DFT results

With evGW0@r2SCAN, we obtain for rhombohedral BaTiO3 (+0.5% uniaxial strain parallel to [11-20]) a computed band gap of 4.29 eV. In the lab, unstrained BaTiO3 (tetragonal, P4mm) shows a band gap of 3.2 eV.
Calculations on trigonal Li2SrCaAs2 in P-3m1, No. 164 with GW (G0W0 from PBEsol) yield a computed smallest direct gap of 2.180 eV.
With HSE06 hybrid DFT, we obtain for trigonal Co2AlGe2 in P-3m1, No. 164 ((0001) biaxial strain, ε_∥ = +2%, ε_⊥ = 0) a lowest optical phonon at the zone centre (negative if imaginary) of 129.9 cm⁻¹.
With RS-DDH, we obtain for h-BN in P63/mmc, No. 194 (+0.75% uniaxial strain parallel to [1-100]) a computed band gap of 6.26 eV. In the lab, unstrained BN (hexagonal, P63/mmc) shows a band gap of 6.4 eV (approximate).
Calculations on orthorhombic HfNbMo2C4 in Cmmm, No. 65 with DFT (PBEsol) yield an elastic Debye temperature of 676.3 K.
Calculations on rhombohedral Sc4Au3In in R-3m, No. 166 with r2SCAN meta-GGA yield a density of states within about 0.2 eV of the Fermi level of 0.666 states/eV per atom.
With SCAN+rVV10, we obtain for tetragonal Sc3ZnAl2 in P4/mmm, No. 123 (biaxially strained by +1.5% in the (110) plane) a volume of 19.2 Å³/atom.
With DFT (PBEsol), we obtain for orthorhombic Pd4Au in Immm, No. 71 ((010) biaxial strain, ε_∥ = +1.5%, ε_⊥ = 0) a density of states within about 0.2 eV of the Fermi level of 1.876 states/eV per atom, an energy relative to the unstrained cell of 8.398 meV/atom and a mean in-plane stress, positive in tension of 5.563 GPa.
Calculations on HfVPt2 in Imma with HSE06 hybrid DFT yield a formation energy of -0.67 eV/atom.
With PET-MAD-S 1.6 (machine-learned potential), we obtain for rhombohedral MgHg4Se3Te2 in R3m, No. 160 (remark: metallic, and in good metals electrons carry most of the heat; the lattice part leaves out scattering by electrons, so may be too high) a lowest optical phonon at the zone centre (negative if imaginary) of 15.46 cm⁻¹, a mean lattice thermal conductivity at 300 K of 0.800 W/(m K), a lattice thermal conductivity across the c axis at 300 K of 0.902 W/(m K) and a mean lattice thermal conductivity at 300 K with a single isotope of each element of 0.805 W/(m K).
With DFT (PBEsol), we obtain for beta-ZrMo2O8 (-0.8% uniaxial strain parallel to [010]) an energy relative to the unstrained cell of 0.137 meV/atom and a uniaxial stress, positive in tension of -0.439 GPa.
With r2SCAN meta-GGA, we obtain for Sr2AgAl in Amm2 a volume of 33.0 Å³/atom.
With vdW-DF2, we obtain for rhombohedral InSnTe in R-3m, No. 166 a volume of 41.4 Å³/atom.
With mBEEF, we obtain for MoSi2-type Au2Al a volume of 15.9 Å³/atom.
With PET-OMAD-S (machine-learned potential), we obtain for trigonal Pt2Au in P-3m1, No. 164 a volume of 15.6 Å³/atom.
Calculations on trigonal Cd3HgZn2Se6 in P3m1, No. 156 with DFT (PBEsol) yield a shear modulus (Hill average) of 17.84 GPa, a Young's modulus (Hill average) of 48.27 GPa, an elastic constant C11 of 77.43 GPa, an elastic constant C12 of 43.80 GPa and an elastic constant C13 of 38.54 GPa.
With HSE06 hybrid DFT, we obtain for Hf4AlC2Se in P-6m2 a computed band gap of 0.00 eV.
With HSE06@PBE, we obtain for Cs2AgInCl6 double perovskite in Fm-3m, No. 225 a computed band gap of 2.24 eV.
Calculations on orthorhombic Bi2SiO5 in Cmc21, No. 36 (uniaxial [100] strain of -3%, laterally clamped) with DD-r2SCANH yield a computed band gap of 4.60 eV.
Calculations on rhombohedral GaAlNP in R3m, No. 160 with MACE-MPA-0 (machine-learned potential) yield a bulk modulus of 88 GPa.
Calculations on ZnMg in R-3m with HSE06 hybrid DFT (remark: without LO-TO splitting) yield a highest zone-center phonon frequency of 243 cm-1.
With DFT (PBEsol), we obtain for Fe3Si in Fm-3m (-3.6% uniaxial strain along [110]) (remark: without LO-TO splitting) a highest zone-center phonon frequency of 380 cm-1.
With DFT (PBEsol), we obtain for tetragonal TaPd in P4/mmm, No. 123 (remark: without LO-TO splitting) a highest zone-center phonon frequency of 182 cm-1.
Calculations on open-framework Si (Si24) in Cmcm (+1% biaxial strain in the (010) plane, other dimensions held) with GFN1-xTB (tight binding) (remark: without LO-TO splitting) yield a highest zone-center phonon frequency of 457 cm-1. Experiment gives unstrained Si (diamond cubic, Fd-3m) a highest zone-centre phonon of 520 cm⁻¹ (single crystal, micro-Raman).
Calculations on orthorhombic MgZr2O5 in Cmcm, No. 63 with rigid-ion Morse (force field) yield a bulk modulus of 162 GPa.
Calculations on tetragonal LaVO4 in I41/amd, No. 141 (+1% uniaxial strain parallel to [001]) with HSE06 hybrid DFT yield a computed band gap of 4.50 eV. When unstrained LaVO4 (monoclinic monazite, P21/c) is measured, the band gap is 3.5 eV (powder).
With r2SCAN meta-GGA, we obtain for trigonal Zr4Si2CN in P-3m1, No. 164 a formation energy of -1.06 eV/atom.
Calculations on MnInSn in I4mm with r2SCAN meta-GGA yield a net magnetic moment of 1.28 μB/atom.
With PET-OMat-S (machine-learned potential), we obtain for tetragonal MoMgZn2 in P4/mmm, No. 123 a shear modulus (Hill average) of 26.96 GPa, a Young's modulus (Hill average) of 73.27 GPa, an elastic constant C11 of 183.3 GPa, an elastic constant C12 of 31.93 GPa, an elastic constant C13 of 58.16 GPa and an elastic constant C33 of 121.6 GPa.
With HSE06 hybrid DFT, we obtain for SbAl3As4 in P3m1 a volume of 25.4 Å³/atom.
With vdW-DF, we obtain for hexagonal RbCdP in P63/mmc, No. 194 (remark: doubtful: the gap is so narrow that the bands may be crossed or inverted) a computed smallest direct gap of 0.084 eV.
Calculations on monoclinic Ca4PCl5 in C2/m, No. 12 (uniaxial [100] strain of +2%, laterally clamped) with HSE06 hybrid DFT yield a computed band gap of 2.85 eV.